Simulation summary

| compound | space group | system | method | theoretical band gap Eg [eV] | lab value |
|---|---|---|---|---|---|
| rhombohedral K4CdP2 | R-3m, #166 | - | HSE06 | 1.56 | - |
| hexagonal HfTaB4 | P6/mmm, #191 | - | HSE06 | 0.00 | - |
| infinite-layer CaCuO2 | - | -1.5% uniaxial strain along [110] | HSE06 | 0.00 | unstrained CaCuO2 (P4/mmm): band gap 1.5 eV |
| HfZrS4 | C2/c | - | DD-RSH-CAM | 1.89 | - |
| tetragonal AgInTe2 (silver indium ditelluride) | I-42m, #121 | - | DD-r2SCANH | 1.96 | AgInTe2 (I-42d): band gap 0.96 eV |
| tetragonal SrGa6 | P4/mmm, #123 | - | HSEsol | 0.00 | - |
| tetragonal Zr2As | I4/mmm, #139 | -2% uniaxial strain along [001] | mTASK | 0.00 | - |
| orthorhombic Ga5AlN6 | Cmmm, #65 | - | PBEsol | 0.64 | - |
| orthorhombic HfMoZrCN2 | Cmcm, #63 | at 16 GPa | HSE06 | 0.00 | - |
| Pt4GeSi | P4/mmm | - | r2SCAN-L | 0.00 | - |
| orthorhombic Pb3CdSn2Te6 | Amm2, #38 | - | rSCAN | 0.00 | - |
| Sr2ZnCd3Sn2Si2 | C2 | - | HSE06 | 0.00 | - |
| Sn5Ge4Pb3 | Cm | - | HSE06 | 0.00 | - |
| BAl3P3Sb | Amm2 | - | HSE06 | 1.37 | - |
| monoclinic SnGe5N8 | Pm, #6 | - | HSE06 | 3.11 | - |
| half-Heusler ZrPtPb | - | - | PBE0 | 1.72 | - |
| Sc5Ga3N8 | R-3m | - | r2SCAN0 | 2.96 | - |
| Al5PAs4 | R3m | on the lattice of Ga5PAs4 | HSE06 | 2.05 | - |
| rhombohedral Au3NbS3Te | R3m, #160 | - | HISS | 1.73 | - |
| cubic NbCoCu4 | F-43m, #216 | - | LDA | 0.00 | - |
| AgGaBr4 | C2 | - | r2SCAN+D4 | 3.28 | - |
| rhombohedral B5PAsSb3 | R3m, #160 | - | HSE06 | 1.13 | - |
| La2ScSn2 | Immm | - | LDA | 0.00 | - |
| rhombohedral BaTiO3 (barium titanium oxide) | R-3, #148 | - | DD-r2SCANH | 6.02 | BaTiO3 (P4mm): band gap 3.3 eV (n-type) |